Benchmark for Ce(HCO2)3 (R3m)

Volume: calculated: r2SCAN+U 10.45 Å³/atom; PBEsol 10.2 Å³/atom; MACE-MPA-0 (machine-learned potential) 10.61 Å³/atom; PET-OMat-S (machine-learned potential) 10.88 Å³/atom | measured: 10.49 Å³/atom (296 K, diffraction)
Lattice constant c: calculated: PBEsol 4.05 Å | measured: 4.12 Å (296 K, diffraction)
Lattice constant a: calculated: PBEsol 10.65 Å | measured: 10.706 Å (296 K, diffraction)